Computed values

formula; symmetry; expt.; functional; volume [Å³/atom]
K2MgSiS4; I-4; -; HSEsol; 25.1
NaFeAlH6; F-43m; -; GGA-PBE; 7.0
beta-strontium carbodiimide; -; volume 17.12 Å³/atom (293 K, diffraction); r2SCAN+rVV10; 17.0
Cu2V4O11; C2/m; -; r²SCAN; 11.8
RbBiF6; R-3; volume 16.93 Å³/atom (diffraction); r2SCAN+rVV10; 15.9
NiVO4; C2/c; -; r²SCAN; 11.0
antiperovskite Ca3TlN; -; -; GGA-PBE; 24.2
LuScCm2O6; C2/m; -; r²SCAN; 13.1
Cr2AsO6; P42/mnm; -; r²SCAN; 9.4
BaFeSb2; P4/nmm; -; GGA-PBE; 29.3
Zr2Ru; I4/mcm; -; r²SCAN; 20.2
C15 YbIr2; -; volume 17.37 Å³/atom (diffraction); GGA-PBE; 17.9
SrCu2As2; I4/mmm; -; r²SCAN; 18.9
CePtSi; Pnma; -; r²SCAN; 20.0
EuH3; Fm-3m; -; r²SCAN; 9.6
V2WO8; Cm; -; r²SCAN; 12.9
Ba2AuI5; C2/m; -; HSE; 50.6
Y2PtAu4In; R3m; -; r²SCAN; 20.2
Zn2PI; I-42d; -; HSEsol; 25.2
BaAgBi; P63/mmc; volume 32.39 Å³/atom (diffraction); HSE; 33.6
edgarbaileyite (Hg6Si2O7); -; volume 16.74 Å³/atom (diffraction); GGA-PBE; 18.3
DyRuSi; Pnma; -; GGA-PBE; 18.0
CsPaF6; Cmme; -; r²SCAN; 19.8
rhombohedral chromic sulfide; -; -; r2SCAN+rVV10; 16.9